Simulation summary

orthorhombic InAu2Sb3 [Imm2] was studied in SCAN, where its density of states within about 0.2 eV of the Fermi level equals 0.415 states/eV per atom. tetragonal SiPd [I-4m2] was studied in DFT-PBE, where its density of states within about 0.2 eV of the Fermi level equals 0.558 states/eV per atom. NiFe [P4/nmm] was studied in DFT-PBEsol, where its density of states within about 0.2 eV of the Fermi level equals 0.919 states/eV per atom, its mean Fermi velocity equals 3.025 10⁵ m/s, its spin polarisation near the Fermi level equals -40.55 % and its largest spin moment on one atom equals 2.507 μB. When NiFe (alloy, Fm-3m) is measured, the ordered moment is 2.6 μB (for Fe, neutron diffuse scattering). trigonal SnSeTe [P-3m1] (on the lattice of MoSeTe) was studied in r²SCAN+rVV10, where its density of states within about 0.2 eV of the Fermi level equals 0.555 states/eV per atom. tetragonal V2MnNi [P4/mmm] was studied in DFT-PBEsol, where its density of states within about 0.2 eV of the Fermi level equals 1.286 states/eV per atom and its mean Fermi velocity equals 2.351 10⁵ m/s. monoclinic ordered Ga0.5In0.5As0.5Sb0.5 [C2/m] (at 4 GPa) was studied in DFT-PBEsol, where its density of states within about 0.2 eV of the Fermi level equals 0.365 states/eV per atom. rock salt CrN [Fm-3m] was studied in LDA (VWN) (remark: not the ground state), where its density of states within about 0.2 eV of the Fermi level equals 0.962 states/eV per atom, its mean Fermi velocity equals 3.012 10⁵ m/s, its spin polarisation near the Fermi level equals 29.40 % and its largest spin moment on one atom equals 1.398 μB. When CrN (Fm-3m) is measured, the ordered moment is 2.4 μB (for Cr, in the orthorhombic phase below the Néel point, by neutron diffraction). L21 Co2FeIn was studied in DFT (LDA) (remark: doubtful), where its density of states within about 0.2 eV of the Fermi level equals 0.412 states/eV per atom and its spin polarisation near the Fermi level equals -2.06 %. Pd2Ga [P-62m] (on the lattice of Ag2Ga) was studied in rSCAN, where its density of states within about 0.2 eV of the Fermi level equals 0.441 states/eV per atom. Within revTPSS, cubic CoAl [Pm-3m] (on the lattice of IrAl) is found to have a density of states within about 0.2 eV of the Fermi level of 0.540 states/eV per atom, a mean Fermi velocity of 3.027 10⁵ m/s and a largest spin moment on one atom of 0.183 μB. Within DFT-PBE, CSi3 [P-4m2] is found to have a density of states within about 0.2 eV of the Fermi level of 0.135 states/eV per atom. C40 VSi2 [P6422] was studied in TPSS, where its density of states within about 0.2 eV of the Fermi level equals 0.568 states/eV per atom. rhombohedral PtCu4 [R-3m] was studied in DFT (LDA), where its density of states within about 0.2 eV of the Fermi level equals 0.339 states/eV per atom. orthorhombic Cd3CS [Pmmm] was studied in DFT-PBE, where its density of states within about 0.2 eV of the Fermi level equals 0.057 states/eV per atom. trigonal ReMoS2Te2 [P3m1] (+1% biaxial strain in the (0001) plane) was studied in PBE+D3(BJ), where its density of states within about 0.2 eV of the Fermi level equals 0.452 states/eV per atom, its energy relative to the unstrained cell equals 1.824 meV/atom and its mean in-plane stress, positive in tension equals 1.580 GPa. cubic ordered Sn0.625Ge0.375 [P-43m] (+2.4% biaxial strain in the (001) plane) was studied in LAK, where its density of states within about 0.2 eV of the Fermi level equals 0.016 states/eV per atom. Within DFT (LDA), orthorhombic ordered Zr0.5Hf0.5WSi2 [Pmm2] (at 4 GPa) is found to have a density of states within about 0.2 eV of the Fermi level of 0.333 states/eV per atom. NbTi3Si4 [Pmmm] was studied in DFT-PBE, where its density of states within about 0.2 eV of the Fermi level equals 0.613 states/eV per atom. Within DFT-PBEsol, L10 CoPt is found to have a density of states within about 0.2 eV of the Fermi level of 1.108 states/eV per atom, a mean Fermi velocity of 3.874 10⁵ m/s, a spin polarisation near the Fermi level of -61.95 % and a largest spin moment on one atom of 1.817 μB. When it is measured, the ordered moment is 1.7 μB (for Co, on a powder). Within DFT-PBEsol, C15 ZrZn2 is found to have a density of states within about 0.2 eV of the Fermi level of 1.234 states/eV per atom, a shear modulus (Hill average) of 58.37 GPa, a Young's modulus (Hill average) of 150.2 GPa, an elastic constant C11 of 194.2 GPa, an elastic constant C12 of 78.87 GPa and an elastic constant C44 of 58.83 GPa. monoclinic ordered W0.5Mo0.5Si2 [C2/m] (+2% uniaxial strain along [100]) was studied in SCAN (remark: doubtful: the average over energy may be far from the value at the Fermi level itself, and can even change the other way), where its density of states within about 0.2 eV of the Fermi level equals 0.077 states/eV per atom. Within DFT-PBE, Sn5C [P3m1] is found to have a density of states within about 0.2 eV of the Fermi level of 0.274 states/eV per atom. orthorhombic BiP3Se2Te4 [Imm2] was studied in PW91, where its density of states within about 0.2 eV of the Fermi level equals 0.491 states/eV per atom. Within DFT-PBEsol, cubic CuAu [Pm-3m] (on the lattice of CuZn) is found to have a density of states within about 0.2 eV of the Fermi level of 0.264 states/eV per atom and a mean Fermi velocity of 13.21 10⁵ m/s. orthorhombic PtAgCuNi [Pmmm] was studied in DFT-PBE, where its density of states within about 0.2 eV of the Fermi level equals 0.706 states/eV per atom, its mean Fermi velocity equals 3.875 10⁵ m/s and its spin polarisation near the Fermi level equals -19.17 %. Re2AgGa [P4/mmm] was studied in DFT-PBE, where its density of states within about 0.2 eV of the Fermi level equals 0.905 states/eV per atom and its mean Fermi velocity equals 4.403 10⁵ m/s. tetragonal LaC2 [I4/mmm] was studied in DFT-PBEsol, where its density of states within about 0.2 eV of the Fermi level equals 0.335 states/eV per atom and its mean Fermi velocity equals 7.360 10⁵ m/s. cubic NdCrO3 [Pm-3m] was studied in r²SCAN+rVV10 (remark: not the ground state), where its density of states within about 0.2 eV of the Fermi level equals 1.479 states/eV per atom, its spin polarisation near the Fermi level equals 100 % and its largest spin moment on one atom equals 2.924 μB. In experiments on NdCrO3 (Pnma), the ordered moment is 2.55 μB (for Cr, 4.2 K). Within DFT-r2SCAN, orthorhombic CrMnBi2 [Pnnm] is found to have a density of states within about 0.2 eV of the Fermi level of 0.375 states/eV per atom, a spin polarisation near the Fermi level of 33.41 % and a largest spin moment on one atom of 3.872 μB. trigonal TaCoMo [P3m1] was studied in AM05, where its density of states within about 0.2 eV of the Fermi level equals 1.160 states/eV per atom, its mean Fermi velocity equals 2.938 10⁵ m/s, its spin polarisation near the Fermi level equals -6.48 % and its largest spin moment on one atom equals 1.468 μB. Within DFT (LDA), orthorhombic MoAl [Cmmm] is found to have a density of states within about 0.2 eV of the Fermi level of 0.578 states/eV per atom and a mean Fermi velocity of 6.159 10⁵ m/s. orthorhombic In4N3As [Pmm2] was studied in DFT-PBEsol, where its density of states within about 0.2 eV of the Fermi level equals 0.109 states/eV per atom.